Computed values

crystal, space group, case, experimental value, functional, remark, result
monoclinic Ge₂SiN₄, P2₁/m, "Bi atom occupying a Ge lattice site (Bi_{Ge}) (site 2 of 2), substituted fraction x = 1/8", -, PBE+D3(BJ), doubtful: it includes the strain energy of another functional's geometry, substitutional energy 4.91 eV
3R-MoSSe, -, "nanosheet, number of layers: 1", -, MACE-MPA-0 (machine-learned potential), doubtful: it includes the strain energy of another functional's geometry, formation energy per atom -0.76 eV/atom
orthorhombic sodium plumbite, P2₁2₁2₁, "(0 1 0) slab, 13.5 Å thick", -, DFT-PBE, doubtful: it includes the strain energy of another functional's geometry, surface formation energy 0.73 J/m2
rhombohedral In₅PAs₄, R3m, "(112̄0) slab, 8.7 Å thick", -, DFT-PBE, -, CBM depth below vacuum 4.11 eV
trigonal Nb₂WCN₂, P3m1, -, -, DFT-r2SCAN, -, DOS within ~0.4 eV of EF 0.150 states/eV per atom
triclinic BiSb₃Se₂Te₄, P1, "neutral Bi on the Sb site (Bi_{Sb}) (site 2 of 3), 30-atom simulation cell, with respect to the elemental phases", -, DFT (LDA), -, E_f -0.20 eV
orthorhombic RbCd₃HgAs₃, Pmm2, -, -, DFT-PBE, -, volume per atom 28.2 A^3/atom
Ni2GeSi, P21, -, -, DFT-PBEsol, -, lattice parameter a 4.584 Å; lattice parameter b 4.520 Å; c lattice constant 4.600 Å; volumetric mass density 7.601 g/cm^3; mean nearest-neighbour (NN) spacing 2.360 Å; conventional unit-cell parameter β 91.37 degrees
cubic lithium zinc phosphide, F4̄3m, -, band gap = 2.04 eV (optical measurement at room temperature), PBE0@PBE, -, calculated electronic band gap 2.60 eV
In4GaAsPSb3, Cm, -, -, PBE+D3, -, calculated electronic band gap 0.00 eV
rhombohedral Li₂HCl, R3̄m, -, -, DFT-PBEsol, without LO-TO splitting, highest-frequency Γ mode without LO–TO splitting 745 cm⁻¹
rhombohedral ScIn₂AlO₆, R3, "Pb atom occupying a Sc lattice site (Pb_{Sc}), substituted fraction x = 1/4", -, DFT (LDA), doubtful, net spin magnetisation per cell 0.926 μ_B
orthorhombic SnGeSeTe, Pmc2₁, "nanosheet, thickness of 3 layers", -, HSE06@PBE, -, calculated minimum direct energy gap 1.225 eV
hexagonal InGaS₂, P6̄m2, -, -, DFT (LDA), -, calculated widest band gap in the vicinity of the Fermi level 0.880 eV; calculated highest occupied to lowest unoccupied eigenvalue gap 0.880 eV
hexagonal ThNiIn, P6̄2m, "(101̄0) slab, 18.8 Å thick", -, DFT-r2SCAN, -, DOS within ~0.2 eV of EF 0.616 states/eV per atom
monoclinic Mg₂Ge₃O₈, C2/m, "(1 0 0) slab, 4.9 Å thick", -, MACE-MPA-0+D3(BJ) (machine-learned potential), -, surface formation energy 1.26 J/m2
cubic Li₂AgIn, F4̄3m, "neutral vacancy on the Ag sublattice (V_{Ag}), 32-site supercell", -, BLYP, -, DOS within ~0.4 eV of EF 0.342 states/eV per atom
Ti2CN, R-3m, "P substituting for N, 1 in 7", -, DFT-r2SCAN, -, DOS within ~0.4 eV of EF 0.318 states/eV per atom
trigonal NbWSSe₃, P3m1, "Bi atom occupying a Se lattice site (Bi_{Se}) (site 1 of 3), substituted fraction x = 1/12", -, PBE+D3(BJ), -, lattice parameter a 3.283 Å; c lattice constant 12.94 Å; mean distance between the dopant and its 3 nearest neighbours 3.037 Å; change in cell volume per atom 1.458 %
orthorhombic boron nitride, Fmm2, "neutral vacancy on the N sublattice (V_{N}), 24-atom cell, B-rich growth conditions", -, r2SCAN+rVV10, doubtful: it includes the strain energy of another functional's geometry, E_f 5.51 eV
hexagonal magnesium tin nitride, P6̄m2, "(112̄0) slab, 3.7 Å thick", -, WC, -, surface formation energy 1.16 J/m2
orthorhombic Ga₃PAs₂, Imm2, "(1 0 0) slab, 6.0 Å thick", -, PBE0@PBE, -, CBM depth below vacuum 4.18 eV
rhombohedral LiVO₂, R3̄m, -, -, AM05, -, formation energy per atom -2.30 eV/atom
AuAg3, R-3m, "(11-20) surface, 4.3 Å film", -, BLYP, -, workfunction 4.02 eV